Al₄NiCuRh₆ in I4/mmm (-0.75% equibiaxial strain in (100)) was studied in DFT-HSE06, where its volume equals 12.9 Å3/atom.
ZnMg₃Se₄ in Amm2 was studied in DFT-PBEsol, where its volume equals 26.3 Å3/atom.
PbHgSe₂ in P4̄m2 (+2% equibiaxial strain in (110)) was studied in DFT-PBEsol, where its volume equals 33.7 Å3/atom.
Within DFT-HSE06, Zr₃Se₂S in R32 is found to have a volume of 19.0 Å3/atom.
Within DFT-r2SCAN, AlGaP₂ in Pmc2₁ is found to have a volume of 20.4 Å3/atom.
Within BEEF-vdW, cadmium metastannate in R3c is found to have a volume of 13.1 Å3/atom.
Within revPBE0, KRbCl₂ in Fm3̄m is found to have a volume of 31.4 Å3/atom.
Experimentally, Pt2Mo (Immm) has a volume of 14.77 Å³/atom (diffraction). Within EAM (force field), Pt₂Mo in Immm is found to have a volume of 15.4 Å3/atom.
Within GFN1-xTB (tight binding), AlB₅N₆ in P3m1 is found to have a volume of 6.8 Å3/atom.
AlGa3N4 in Pmm2 was studied in DFT-r2SCAN, where its volume equals 11.1 Å3/atom.
Within mBEEF, Al₄AgCa in F4̄3m is found to have a volume of 19.7 Å3/atom.
Within r2SCAN+rVV10, Sn₂Ge₂STeSe₂ in Pm is found to have a volume of 26.1 Å3/atom.
Within DFT-r2SCAN, Zn₂WTi₃ in P4/mmm is found to have a volume of 15.6 Å3/atom.
RuTi₃ in P4/mmm was studied in revTPSS, where its volume equals 15.4 Å3/atom.
Ti₂ZrSe₆ in R3̄ was studied in optB88-vdW, where its volume equals 23.8 Å3/atom.
Ag₄Si in I4̄2m was studied in DFT-r2SCAN, where its volume equals 18.1 Å3/atom.
Se₂Cl in C2/m was studied in DFT (LDA), where its volume equals 23.7 Å3/atom.
MoZr3STe7 in P3m1 was studied in rVV10, where its volume equals 28.9 Å3/atom.
AlGaIn₂P₄ in I4̄ was studied in DFT (LDA), where its volume equals 22.2 Å3/atom.
As measured, AlSb (F-43m) has a volume of 28.86 Å³/atom (diffraction). Within r2SCAN+rVV10, AlSb in F-43m is found to have a volume of 29.2 Å3/atom.
Within HSE03, Ti8Ni2AgPd in I4/mmm is found to have a volume of 15.5 Å3/atom.
Pb₄S₂SeTe in P4mm was studied in LAK, where its volume equals 32.5 Å3/atom.
Experiment gives VRh3 (Pm-3m) a volume of 13.55 Å³/atom (diffraction). Within DFT (LDA), VRh3 in Pm-3m is found to have a volume of 13.0 Å3/atom.
In2B2P3As in P-4m2 was studied in DFT (LDA), where its volume equals 17.6 Å3/atom.
When KTaO3 (Pm-3m) is measured, the volume is 12.69 Å³/atom (298 K, diffraction). potassium tantalum oxide in Pm3̄m was studied in PET-OMat-S (machine-learned potential), where its volume equals 13.1 Å3/atom.
GaAu₂BaGe in I4̄m2 (-1.5% equibiaxial strain in (110)) was studied in DFT-HSE06, where its volume equals 23.1 Å3/atom.
Within sX-LDA, InCdAsS in R3m is found to have a volume of 26.2 Å3/atom.
Within MACE-MPA-0 (machine-learned potential), Pt₂P₃N in P2₁ (-3% uniaxial strain parallel to [010]) is found to have a volume of 14.3 Å3/atom.
Within PET-OMAD-S (machine-learned potential), V5Ru in Cmmm (+0.75% biaxial strain in the (100) plane) is found to have a volume of 13.0 Å3/atom.
Within PET-MAD-S 1.6 (machine-learned potential), Cd₂Pt in Fm3̄m is found to have a volume of 21.7 Å3/atom.
CuBa₄LiC₂O₁₀ in I4̄2m (-0.75% uniaxial strain parallel to [100]) was studied in DFT-r2SCAN, where its volume equals 14.0 Å3/atom.
Experimentally, unstrained HfSiO4 (I41/amd) has a volume of 10.73 Å³/atom (diffraction). hafnon (hafnium orthosilicate) (+0.5% uniaxial strain parallel to [001]) was studied in B3PW91, where its volume equals 10.7 Å3/atom.